{"formula": "BaScN3", "sg": "Pm-3m", "xc": "HISS", "calculated energy gap [eV]": 0.0}
{"formula": "PtWSe4", "sg": "R-3m", "case": "superlattice, 2/2 stacking", "xc": "HSE06 hybrid DFT", "calculated energy gap [eV]": 0.0}
{"formula": "rutile SnO2", "sg": "P42/mnm", "observed": "band gap = 3.6 eV (0 K)", "xc": "HSE06 hybrid DFT", "calculated energy gap [eV]": 2.8}
{"formula": "chalcopyrite magnesium silicon phosphide", "observed": "band gap = 2.2 eV", "xc": "r²SCANh", "calculated energy gap [eV]": 2.1}
{"formula": "ZnWN2", "sg": "P63mc", "xc": "GGA-PBEsol", "calculated energy gap [eV]": 0.0}
{"formula": "Cr4BC", "sg": "P4/nbm", "case": "superlattice, 1/1 stacking", "xc": "HSE06 hybrid DFT", "calculated energy gap [eV]": 0.0}
{"formula": "Ba3PtPd8", "sg": "R-3m", "xc": "HSE06 hybrid DFT", "calculated energy gap [eV]": 0.0}
{"formula": "Ag2AlInSe4", "sg": "Pm", "case": "1 + 1 superlattice", "xc": "r2SCAN meta-GGA", "calculated energy gap [eV]": 0.0}
{"formula": "1T-GeS2", "sg": "P-3m1", "observed": "GeS2 (phase not stated): band gap = 3.4 eV", "xc": "HSE06+D3", "calculated energy gap [eV]": 1.5}
{"formula": "SnSe2", "sg": "I-42d", "observed": "SnSe2 (P-3m1): band gap = 1.02 eV", "xc": "vdW-DF-cx", "calculated energy gap [eV]": 1.3}
{"formula": "fergusonite lutetium niobate", "xc": "HSE06 hybrid DFT", "calculated energy gap [eV]": 5.3}
{"formula": "In3P2As", "sg": "I-4m2", "xc": "evGW@r²SCAN", "calculated energy gap [eV]": 1.0}
{"formula": "CuPN2", "sg": "I-42d", "xc": "GGA-PBEsol", "calculated energy gap [eV]": 1.8}
{"formula": "AuAlSn", "sg": "P42/mmc", "case": "superlattice, 1/1 stacking", "xc": "HSE06 hybrid DFT", "calculated energy gap [eV]": 0.0}
{"formula": "Ti5V", "sg": "P-62m", "xc": "r2SCAN meta-GGA", "calculated energy gap [eV]": 0.0}
{"formula": "Al2S2Te", "sg": "I41md", "xc": "HSE06 hybrid DFT", "calculated energy gap [eV]": 3.6}
{"formula": "In8TeSeS2", "sg": "Pmm2", "case": "superlattice, 2/2 stacking", "xc": "GGA-PBEsol", "calculated energy gap [eV]": 0.0}
{"formula": "BaCuBi", "sg": "P63/mmc", "xc": "GGA-PBEsol", "calculated energy gap [eV]": 0.0}
{"formula": "BaSrAt4", "sg": "P-3m1", "case": "1 + 1 superlattice", "xc": "HSE06+D3", "calculated energy gap [eV]": 3.8}
{"formula": "Pt2NiGa", "sg": "I4/mmm", "xc": "GGA-PBEsol", "calculated energy gap [eV]": 0.0}
{"formula": "Cr6CuPt", "sg": "Pm-3", "case": "superlattice, 1/1 stacking", "xc": "optB86b-vdW", "calculated energy gap [eV]": 0.0}
{"formula": "lithium metathioborate", "sg": "I-42d", "xc": "HSE06 hybrid DFT", "calculated energy gap [eV]": 3.4}
{"formula": "MgAl2Se2S2", "sg": "C2", "case": "1 + 1 superlattice", "xc": "r2SCAN meta-GGA", "calculated energy gap [eV]": 3.4}
{"formula": "Ti2Ni3", "sg": "Cmcm", "xc": "HSE06 hybrid DFT", "calculated energy gap [eV]": 0.0}
{"formula": "W2SiGe3", "sg": "Amm2", "xc": "M06-SX", "calculated energy gap [eV]": 0.0}
{"formula": "Ga2AsP", "sg": "Pca21", "case": "superlattice, 2/2 stacking", "observed": "Ga2AsP (alloy, F-43m): band gap = 2.0 eV (300 K)", "xc": "GGA-PBEsol", "calculated energy gap [eV]": 0.9}
{"formula": "HfTiFe3As2", "sg": "R3m", "case": "superlattice, 1/1 stacking", "xc": "DSH", "calculated energy gap [eV]": 1.4}
{"formula": "oP10-chromium tetraboride", "xc": "rMGGAC", "calculated energy gap [eV]": 0.0}
{"formula": "Ca2MoWO8", "sg": "P2/c", "case": "superlattice, 2/2 stacking", "xc": "TPSSh", "calculated energy gap [eV]": 4.5}
{"formula": "B1 cadmium(II) oxide", "observed": "optical gap = 2.5 eV", "xc": "DFT-LDA", "calculated energy gap [eV]": 0.0}
{"formula": "Co4LiGaGe2", "sg": "P4/mmm", "case": "superlattice, 1/1 stacking", "xc": "r2SCAN meta-GGA", "calculated energy gap [eV]": 0.0}
{"formula": "dinickel boride", "sg": "P63/mmc", "observed": "Ni2B (I4/mcm): band gap = 0 eV (metallic, no gap)", "xc": "PBEsol+DMFT", "calculated energy gap [eV]": 0.0}